First-principles data

GeSn [Pmna], fixed SiSn cell; HSE06; density of states within about 0.2 eV of the Fermi level: 0.037 states/eV per atom
Sr2Pb4Te5S [C2/m]; MACE-MPA-0 (machine-learned potential); formation energy: -0.9 eV per atom
Sr2Pd [I4/mcm]; HISS; density of states within about 0.2 eV of the Fermi level: 0.369 states/eV per atom
Zr4CN3 [Pm-3m]; MACE-MPA-0 (machine-learned potential) (remark: without LO-TO splitting); highest zone-center phonon: 407 cm⁻¹
Nb2W3 [R-3m]; PET-OMAD-S (machine-learned potential); formation energy: 0.0 eV per atom
Cs2LiTlCl6 [Fm-3m], +1.5% (001) biaxial strain, out-of-plane dimension fixed; HSE06; calculated band gap: 2.8 eV
ZrS2 [Pbca]; BEEF-vdW; volume: 20 Å³ per atom
BeO [Pm-3n], at 15 GPa; PBEsol+D3(BJ); volume: 8 Å³ per atom; vs lab value: BeO (P63mc) at ambient pressure: volume 6.90 Å³/atom (diffraction)
BeZn3Se3Te [R3m]; PET-OMat-S (machine-learned potential); volume: 24 Å³ per atom
Ti6Co4CuAg [I4/mmm]; EAM (force field) (remark: doubtful: it relaxed to a cell whose proportions differ from the given one's by over 8%); shear modulus (Hill average): 37.63 GPa; Young's modulus (Hill average): 102.2 GPa; highest zone-centre vibration of the computed cell: 312.8 cm⁻¹; energy of mixing from Ti3Co2Cu and Ti3Co2Ag in the P4/mmm structure: 15.83 meV/atom; Poisson's ratio (Hill average): 0.358; longitudinal speed of sound in a polycrystal: 5.141 km/s
KAgTe [P-6m2]; vdW-DF3-opt2; shear modulus (Hill average): 14.47 GPa; Young's modulus (Hill average): 36.90 GPa; elastic constant C11: 75.55 GPa; elastic constant C12: 37.47 GPa; elastic constant C13: 8.16 GPa
Pd2InF8 [C2/m]; rMS-RPBEl; density of states within about 0.4 eV of the Fermi level: 0.221 states/eV per atom
Ca2ZnNi2 [Immm]; HSEsol; calculated band gap: 0.0 eV
Cd4S2SeTe [Amm2]; r2SCAN0; calculated band gap: 2.2 eV
MgGa4O7 [C2/c]; WC; electron effective mass: 0.30 electron masses
Al2Ga2GeSb2Te [C2]; HISS+SOC; bulk modulus: 58 GPa
Ti4S2Se5Te [P3m1]; LDA (remark: doubtful: it includes the strain energy of another functional's geometry); formation energy: -1.2 eV per atom
PdCd2Ga [Fmmm], on the lattice of PdAu2Ga; PBEsol; density of states within about 0.4 eV of the Fermi level: 0.319 states/eV per atom; highest zone-centre vibration of the computed cell: 220.6 cm⁻¹
ZnTe [F-43m], shear strain of +1.5% between the [110] and [001] directions; DD-r2SCANH; calculated band gap: 2.3 eV; vs lab value: unstrained ZnTe (zincblende, F-43m): band gap 2.3 eV
NiPtGe [F-43m]; MS1; volume: 15 Å³ per atom
InAlTe3 [P21/m]; SOGGA; transverse speed of sound in a polycrystal: 1.193 km/s; elastic Debye temperature: 123.2 K
CaMgCdSb2 [Cm]; PBEsol; density: 5.019 g/cm³; mean distance to the nearest neighbour: 2.926 Å; mean distance from Mg to its 4 nearest neighbours: 2.874 Å; mean distance from Cd to its 4 nearest neighbours: 2.874 Å
SnSi7 [Pm]; PBEsol; density: 3.041 g/cm³; mean distance to the nearest neighbour: 2.373 Å; lattice constant a: 6.478 Å; lattice constant b: 3.910 Å; lattice constant c: 6.798 Å; β of the conventional cell: 90.01 °
InAl2P2N [I-4m2]; PET-OMat-S (machine-learned potential); elastic constant C44: 51.66 GPa; Poisson's ratio (Hill average): 0.294; Vickers hardness (empirical estimate): 6.607 GPa; longitudinal speed of sound in a polycrystal: 6.344 km/s; transverse speed of sound in a polycrystal: 3.428 km/s; elastic Debye temperature: 433.1 K